[r2SCAN+D3(BJ)] V2Se3 (C2/m, monoclinic), uniaxially strained by +1.6% along [010], zero transverse strain (remark: doubtful: the average over energy may be far from the value at the Fermi level itself, and can even change the other way): average DOS within approximately ±0.2 eV of the Fermi level = 0.397 states/eV per atom
[HSE] W2C (P-31m), +1.6% uniaxial strain along [0001]: average DOS within approximately ±0.2 eV of the Fermi level = 0.440 states/eV per atom
[HSE] Zr4Pd5In (P4/mmm, tetragonal): average DOS within approximately ±0.2 eV of the Fermi level = 0.663 states/eV per atom
[r²SCAN] Pt3Te2 (R32, rhombohedral), ε_biax = +1.5% in the (11-20) plane: average DOS within approximately ±0.2 eV of the Fermi level = 0.303 states/eV per atom, strain energy = 4.640 meV per atom, avg. in-plane stress (+ = tension) = 2.355 GPa
[r²SCAN] Mg2CdY3Cu3 (Amm2), -2.25% biaxial strain in the (001) plane, other dimensions held: average DOS within approximately ±0.2 eV of the Fermi level = 0.731 states/eV per atom, strain energy = 10.96 meV per atom, avg. in-plane stress (+ = tension) = -3.857 GPa
[WC] Ta5W3 (P4/mmm, tetragonal): average DOS within approximately ±0.2 eV of the Fermi level = 0.934 states/eV per atom
[TPSS] PdSn4 (Ccce) (remark: doubtful): average DOS within approximately ±0.2 eV of the Fermi level = 0.418 states/eV per atom
[LAK] V7Rh (I4/mmm, tetragonal), -3% biaxial (001) strain at constant perpendicular cell length (remark: doubtful: the average over energy may be far from the value at the Fermi level itself, and can even change the other way): average DOS within approximately ±0.2 eV of the Fermi level = 0.789 states/eV per atom
[WC] CsCoS2 (Immm, orthorhombic): average DOS within approximately ±0.2 eV of the Fermi level = 0.932 states/eV per atom, electron spin polarization in an energy window around E_F = -18.30 %, largest local spin magnetic moment μ_spin = 0.823 Bohr magnetons
[HSE] Sr2Cu3O5 (Cmmm, orthorhombic), uniaxially strained by -0.8% along [100]: average DOS within approximately ±0.2 eV of the Fermi level = 0.233 states/eV per atom, strain energy = 0.006 meV per atom, uniaxial stress σ (positive in tension) = -0.197 GPa
[AM05] Cr6IrRh (Pm-3, cubic), ε_biax = +2% in the (001) plane: average DOS within approximately ±0.2 eV of the Fermi level = 1.600 states/eV per atom
[r2SCAN+SOC] Ru3PtNiAl5 (P4mm), +1.5% shear strain between [001] and [100]: average DOS within approximately ±0.2 eV of the Fermi level = 0.384 states/eV per atom
[GGA-PBEsol] hexagonal Mn3Ge, uniaxially strained by +0.75% along [0001]: average DOS within approximately ±0.2 eV of the Fermi level = 1.258 states/eV per atom, electron spin polarization in an energy window around E_F = 50.57 %, largest local spin magnetic moment μ_spin = 1.483 Bohr magnetons, strain energy = 0.533 meV per atom, uniaxial stress σ (positive in tension) = 2.630 GPa [expt.: unstrained Mn3Ge (hexagonal, P63/mmc): ordered moment = 2 μB (for Mn, neutron diffraction)]
[r²SCAN] Cs2RhCl2Br4 (I4/mmm, tetragonal): average DOS within approximately ±0.2 eV of the Fermi level = 0.727 states/eV per atom, electron spin polarization in an energy window around E_F = -82.23 %, largest local spin magnetic moment μ_spin = 0.504 Bohr magnetons
[GGA-PBEsol] platinum monogermanide (PtGe) (P6_3/mmc, hexagonal): average DOS within approximately ±0.2 eV of the Fermi level = 0.436 states/eV per atom
[r²SCAN] BaCrS2 (P4/nmm, tetragonal), ε_biax = -1.5% in the (001) plane: average DOS within approximately ±0.2 eV of the Fermi level = 0.104 states/eV per atom, electron spin polarization in an energy window around E_F = 100 %, largest local spin magnetic moment μ_spin = 3.292 Bohr magnetons
[GGA-PBEsol] ZrWCoSi2 (I-4m2, tetragonal), ε_biax = +3% in the (001) plane: average DOS within approximately ±0.2 eV of the Fermi level = 1.009 states/eV per atom, electron spin polarization in an energy window around E_F = -30.86 %, largest local spin magnetic moment μ_spin = 0.606 Bohr magnetons, strain energy = 17.08 meV per atom, avg. in-plane stress (+ = tension) = 5.365 GPa
[MS1] B5NAs2Sb2 (R3m, rhombohedral): average DOS within approximately ±0.2 eV of the Fermi level = 0.053 states/eV per atom
[mBEEF] InBi (P4/nmm) (remark: doubtful: the k-mesh, or the interpolation on it, may be too coarse): average DOS within approximately ±0.2 eV of the Fermi level = 0.231 states/eV per atom, ⟨v_F⟩ = 6.434 10⁵ m/s
[GGA-PBEsol] L12 Fe3Ga, uud state: average DOS within approximately ±0.2 eV of the Fermi level = 1.210 states/eV per atom, ⟨v_F⟩ = 1.852 10⁵ m/s, electron spin polarization in an energy window around E_F = 4.81 %, largest local spin magnetic moment μ_spin = 1.872 Bohr magnetons, total energy with respect to the ferromagnetically initialised state = 235.0 meV per Fe atom [expt.: Fe3Ga (Fm-3m): ordered moment = 2.5 μB (for Fe)]
[GGA-PBEsol] Hf2PtNiSi4 (Pm, monoclinic), +1.5% biaxial (001) strain at constant perpendicular cell length: average DOS within approximately ±0.2 eV of the Fermi level = 0.307 states/eV per atom, strain energy = 7.817 meV per atom, avg. in-plane stress (+ = tension) = 5.460 GPa
[r²SCAN] FeCo3Ni4 (Immm, orthorhombic), at the lattice parameters of FePt3Ni4: average DOS within approximately ±0.2 eV of the Fermi level = 0.945 states/eV per atom, electron spin polarization in an energy window around E_F = -68.18 %, largest local spin magnetic moment μ_spin = 3.144 Bohr magnetons
[r2SCAN-L] Zr4GaSiC2 (P-6m2, hexagonal): average DOS within approximately ±0.2 eV of the Fermi level = 0.369 states/eV per atom
[DFT-LDA] YPt2Si (P6_3/mmc, hexagonal): average DOS within approximately ±0.2 eV of the Fermi level = 0.428 states/eV per atom
[r2SCAN+SOC] Sc5Ag4Sn (P4/mmm, tetragonal) (remark: doubtful: the average over energy may be far from the value at the Fermi level itself, and can even change the other way): average DOS within approximately ±0.2 eV of the Fermi level = 0.786 states/eV per atom
[HSE] HfV3 (P4/nmm, tetragonal): average DOS within approximately ±0.2 eV of the Fermi level = 0.968 states/eV per atom
[r²SCAN] Ir3Co4Ag (Cm, monoclinic): average DOS within approximately ±0.2 eV of the Fermi level = 0.728 states/eV per atom, electron spin polarization in an energy window around E_F = -22.59 %, largest local spin magnetic moment μ_spin = 2.115 Bohr magnetons
[TASK] Ag2Te2S (C2/m, monoclinic): average DOS within approximately ±0.2 eV of the Fermi level = 0.415 states/eV per atom
[AM05] cobaltous sulfide (CoS) (P4_2/mmc, tetragonal): average DOS within approximately ±0.2 eV of the Fermi level = 1.077 states/eV per atom, ⟨v_F⟩ = 2.398 10⁵ m/s
[v2-sregTM] Ti2InN MAX phase, uniaxially strained by -1.6% along [1-100]: average DOS within approximately ±0.2 eV of the Fermi level = 0.512 states/eV per atom
[r2SCAN+SOC] UPt2In (Fm-3m, cubic) (remark: not the ground state): average DOS within approximately ±0.2 eV of the Fermi level = 1.119 states/eV per atom, largest local spin magnetic moment μ_spin = 1.937 Bohr magnetons, largest absolute orbital contribution to an atom's magnetic moment = 1.024 Bohr magnetons
[vdW-DF-cx] La2Pd2Ag (Cmmm, orthorhombic): average DOS within approximately ±0.2 eV of the Fermi level = 0.701 states/eV per atom